First-principles data

When AlCuO2 (R-3m) is measured, the highest zone-centre phonon is 767.2 cm⁻¹ (rhombohedral delafossite, Raman spectroscopy). With MACE-MPA-0 (machine-learned potential), we obtain for AlCuO2 [R-3m, No. 166] (remark: without LO-TO splitting) a highest zone-center phonon of 588 cm-1.

With PBE+D3, we obtain for ordered Ge0.5Si0.5O2 [Cmmm, No. 65] (+0.8% axial strain in the [100] direction) a hole mass (harmonic mean over directions) of 1.377 m_e, an energy relative to the unstrained cell of 0.789 meV/atom and a uniaxial stress, positive in tension of 3.537 GPa.

With DFT (PBE), we obtain for I2Sr [Pnma, No. 62] (+1.5% axial strain in the [100] direction) a longest distance from Sr to its first shell of neighbours of 3.559 Å and a mean transverse strain of -0.392 %.

With PBE+D3(BJ), we obtain for InS2Se2V [P3m1, No. 156] a density of 5.245 g/cm³, a mean distance to the nearest neighbour of 2.528 Å, a lattice constant a of 3.404 Å, a lattice constant c of 12.24 Å and a mean distance from the In site to its 6 nearest neighbours of 2.666 Å.

Calculations on CGeOPb [R3m, No. 160] with SevenNet-0 (machine-learned potential) yield a volume of 17.4 Å³/atom.

Calculations on CaO6SrTi2 [I-42m, No. 121] (+0.8% (001) biaxial strain) with DFT (PBEsol) (remark: doubtful) yield a hole mass (harmonic mean over directions) of 1.857 m_e.

Calculations on a sheet of GeSe (+3% biaxial strain in its plane) with HSE06 hybrid DFT yield an electron affinity of 3.42 eV.

With LAK, we obtain for Zr6NiZn [Pm-3] a calculated band gap of 0.00 eV.

Calculations on GeHf2O8Si [Cmmm, No. 65] with r2SCAN meta-GGA yield a calculated band gap of 2.10 eV.

Calculations on In2O6SrTi [R32, No. 155] (at the lattice parameters of SrLa2TiO6) with BLYP yield a hole mass (harmonic mean over directions) of 0.772 m_e.

With optB88-vdW, we obtain for Hf3N6NbTi2 [Amm2, No. 38] a density of states within about 0.4 eV of the Fermi level of 0.384 states/eV per atom.

Calculations on InO6Sr2V [Fm-3m, No. 225] with GLLB-SC yield an electron effective mass of 3.32 m_e.

Calculations on ZrWO5 [I4mm] with TPSS (remark: doubtful: it includes the strain energy of another functional's geometry) yield a formation energy of -2.52 eV/atom.

As measured, P2Se5 (P21/c) has a volume of 26.97 Å³/atom (295 K, diffraction). With PET-OMAD-S (machine-learned potential), we obtain for P2Se5 [Fdd2, No. 43] a volume of 28.0 Å³/atom.

Calculations on C2N3Nb2W3 [Pm, No. 6] (+3% (010) biaxial strain) with DFT-LDA yield a lattice constant a of 5.174 Å, a lattice constant b of 2.786 Å, a lattice constant c of 7.901 Å, a density of 12.39 g/cm³, a mean distance to the nearest neighbour of 2.201 Å and a shortest distance from N to its first shell of neighbours of 2.180 Å.

Calculations on Si4TiW [Amm2, No. 38] with vdW-DF-cx yield a volume of 14.1 Å³/atom.